Computed values

lithium trisilicate in Pbcm, #57, +1.6% uniaxial strain along [100] | HSE06 | lattice constant a 6.084 Å | lattice parameter b 4.875 Å | unit-cell parameter c 19.61 Å | mass density 2.399 g/cc | average nearest-neighbor distance 1.660 Å | shortest O–neighbor distance in the first coordination shell 1.581 Å [experiment: Li2Si3O7 (Pbcm): a = 5.997, b = 4.869, c = 19.648 Å (298 K, diffraction, on the paper's own axes)]
ordered Zr0.5Ti0.5PdCuAl in P-4m2, #115, +2.25% uniaxial strain along [001] | r2SCAN | lattice constant a 4.330 Å | unit-cell parameter c 6.442 Å | mass density 7.329 g/cc | average nearest-neighbor distance 2.664 Å | shortest Al–neighbor distance in the first coordination shell 2.629 Å | d_max from Al to its first coordination shell 3.221 Å
Bi3InSe6 in R3m, #160 | r²SCAN+D3(BJ) | lattice constant a 4.095 Å | unit-cell parameter c 58.01 Å | mass density 7.187 g/cc | average nearest-neighbor distance 2.842 Å
HgSiSe in P3m1, at 1 GPa | r2SCAN | lattice constant a 3.687 Å | mass density 7.511 g/cc | average nearest-neighbor distance 2.644 Å
ordered Zr0.75Ti0.25Sb in P3m1, #156 | r2SCAN | lattice constant a 4.081 Å | unit-cell parameter c 13.39 Å | mass density 6.950 g/cc | average nearest-neighbor distance 2.850 Å
C8H6I4 in P-1, #2, at 1.5 GPa | r²SCAN+D3(BJ) | lattice constant a 4.235 Å | lattice parameter b 7.527 Å | unit-cell parameter c 9.043 Å | mass density 3.693 g/cc | average nearest-neighbor distance 1.388 Å | shortest H–neighbor distance in the first coordination shell 1.082 Å
InAl4PSb4 in I-4 | HSE06 | lattice constant a 9.617 Å | unit-cell parameter c 6.093 Å | mass density 4.366 g/cc | average nearest-neighbor distance 2.550 Å | shortest Al–neighbor distance in the first coordination shell 2.410 Å | d_max from Al to its first coordination shell 2.671 Å
ordered Hf0.5Zr0.5Pt6In in I4/mmm, #139, +3% biaxial strain in the (110) plane | r2SCAN | lattice constant a 5.674 Å | unit-cell parameter c 16.48 Å | mass density 17.82 g/cc | average nearest-neighbor distance 2.803 Å | shortest In–neighbor distance in the first coordination shell 2.837 Å | d_max from In to its first coordination shell 2.959 Å
V6MoFe in P4/mmm, #123 | r2SCAN | lattice constant a 4.180 Å | unit-cell parameter c 5.971 Å | mass density 7.282 g/cc | average nearest-neighbor distance 2.554 Å | shortest interatomic distance involving Mo 2.598 Å
Au2CuAlTe4 in Aem2, #39, at 0.5 GPa | r2SCAN | lattice constant a 8.629 Å | lattice parameter b 8.600 Å | unit-cell parameter c 12.23 Å | mass density 7.281 g/cc | average nearest-neighbor distance 2.606 Å | shortest Cu–neighbor distance in the first coordination shell 2.546 Å
dimanganese trioxide in R-3, #148 | PBEsol | lattice constant a 4.783 Å | unit-cell parameter c 13.60 Å | mass density 5.840 g/cc | average nearest-neighbor distance 1.903 Å [experiment: Mn2O3 (phase not stated): density 4940 kg/m³]
SrNiCuAu in Pm, -0.5% biaxial strain in the (100) plane | r2SCAN | lattice constant a 5.766 Å | lattice parameter b 4.257 Å | unit-cell parameter c 7.194 Å | mass density 8.110 g/cc | average nearest-neighbor distance 2.579 Å | shortest Au–neighbor distance in the first coordination shell 2.496 Å
Ni7PtSn8 in P-3m1, #164 | r2SCAN | lattice constant a 7.944 Å | unit-cell parameter c 5.110 Å | mass density 9.250 g/cc | average nearest-neighbor distance 2.570 Å
Al5P4Sb in R3m | r2SCAN | lattice constant a 3.963 Å | unit-cell parameter c 48.75 Å | mass density 2.860 g/cc | average nearest-neighbor distance 2.392 Å
Pt5NiGe3 in Amm2, #38, at 12 GPa | r2SCAN | lattice constant a 3.486 Å | lattice parameter b 11.34 Å | unit-cell parameter c 6.441 Å | mass density 16.33 g/cc | average nearest-neighbor distance 2.424 Å | shortest Ge–neighbor distance in the first coordination shell 2.347 Å
Co4PtRh3 in R3m, #160, at 10 GPa | r2SCAN | lattice constant a 2.607 Å | unit-cell parameter c 50.01 Å | mass density 12.51 g/cc | average nearest-neighbor distance 2.487 Å | shortest Pt–neighbor distance in the first coordination shell 2.607 Å | d_max from Pt to its first coordination shell 2.795 Å
tetragonal CHN | HSE06+D3 (remark: doubtful: two programs disagree under rVV10) | lattice constant a 4.425 Å [experiment: a = 4.63, c = 4.34 Å (phase I (tetragonal, high-temperature), diffraction)]
Ti2Cr2C3N in R-3m, #166 | r2SCAN | lattice constant a 2.946 Å | unit-cell parameter c 28.77 Å | mass density 5.751 g/cc | average nearest-neighbor distance 2.057 Å
C8H10N2 in P21/c, #14 | r²SCAN+D3(BJ) | lattice constant a 6.496 Å | unit-cell parameter c 8.756 Å | mass density 1.297 g/cc | average nearest-neighbor distance 1.105 Å | lattice angle β of the conventional cell 116.5 deg
CdZn3S3Te in R3m | PBEsol | lattice constant a 8.021 Å | unit-cell parameter c 9.730 Å | mass density 4.891 g/cc | average nearest-neighbor distance 2.402 Å
As4SO7 in P-1, #2, at 4.5 GPa | r²SCAN+D3(BJ) | lattice constant a 6.395 Å | lattice parameter b 6.995 Å | unit-cell parameter c 7.685 Å | mass density 4.460 g/cc | average nearest-neighbor distance 1.748 Å | shortest S–neighbor distance in the first coordination shell 2.019 Å
Cd3Zn3Se5Te in P3m1, #156 | r2SCAN | lattice constant a 4.214 Å | unit-cell parameter c 20.87 Å | mass density 5.461 g/cc | average nearest-neighbor distance 2.533 Å
Ga4Al3SbAs6 in R3m | HSE06 | lattice constant a 4.064 Å | unit-cell parameter c 69.74 Å | mass density 4.650 g/cc | average nearest-neighbor distance 2.470 Å | shortest As–neighbor distance in the first coordination shell 2.455 Å | d_max from As to its first coordination shell 2.481 Å
GaAs5 in Cc, #9, at 2 GPa | rev-vdW-DF2 | lattice constant a 9.049 Å | lattice parameter b 10.98 Å | unit-cell parameter c 5.451 Å | mass density 5.867 g/cc | average nearest-neighbor distance 2.496 Å | shortest Ga–neighbor distance in the first coordination shell 2.543 Å
Mn2FeCo4Ni5 in Pmm2, #25, +1.5% biaxial strain in the (001) plane | PBEsol | lattice constant a 3.539 Å | lattice parameter b 3.565 Å | unit-cell parameter c 10.16 Å | mass density 9.002 g/cc | average nearest-neighbor distance 2.438 Å | shortest Ni–neighbor distance in the first coordination shell 2.435 Å
Mo3Rh2Cu3 in R32 | r2SCAN | lattice constant a 7.184 Å | unit-cell parameter c 7.447 Å | mass density 10.24 g/cc | average nearest-neighbor distance 2.520 Å
NbWMoSe6 in Cm, at 3 GPa | r²SCAN+D3(BJ) | lattice constant a 12.44 Å | lattice parameter b 3.332 Å | unit-cell parameter c 9.864 Å | mass density 7.926 g/cc | average nearest-neighbor distance 2.522 Å | shortest Mo–neighbor distance in the first coordination shell 2.516 Å
Al8N2P4SbAs in Fmm2, #42 | r2SCAN | lattice constant a 7.528 Å | lattice parameter b 7.558 Å | unit-cell parameter c 20.76 Å | mass density 3.174 g/cc | average nearest-neighbor distance 2.248 Å | shortest As–neighbor distance in the first coordination shell 2.404 Å
ordered CdSnP0.5Sb1.5 in C2, #5, +2.4% biaxial strain in the (001) plane | r2SCAN | lattice constant a 14.38 Å | lattice parameter b 6.590 Å | unit-cell parameter c 6.248 Å | mass density 5.375 g/cc | average nearest-neighbor distance 2.688 Å | shortest Sn–neighbor distance in the first coordination shell 2.589 Å
TaMoS2Se2, 2D form | PBEsol | lattice constant a 3.295 Å | lattice parameter b 5.717 Å | average nearest-neighbor distance 2.456 Å | out-of-plane distance between the outermost atoms 3.222 Å
SiBi4Se7 in P-3m1, -4.5% biaxial strain in the (0001) plane | r²SCAN+rVV10 | lattice constant a 3.907 Å | unit-cell parameter c 23.77 Å | mass density 7.485 g/cc | average nearest-neighbor distance 2.803 Å | shortest Si–neighbor distance in the first coordination shell 2.712 Å | d_max from Si to its first coordination shell 2.712 Å
Co3Pt2Cu in C2/m, #12, -0.75% biaxial strain in the (001) plane | r2SCAN | lattice constant a 8.395 Å | lattice parameter b 2.651 Å | unit-cell parameter c 7.384 Å | mass density 13.85 g/cc | average nearest-neighbor distance 2.503 Å | shortest Pt–neighbor distance in the first coordination shell 2.585 Å